NiAs-type titanium monosulfide, (10-10) in-plane biaxial strain of -2.4%
functional: DFT (LDA)
volume: 13.7 Å³ per atom
experiment: unstrained TiS (P63/mmc): volume 15.18 Å³/atom (diffraction)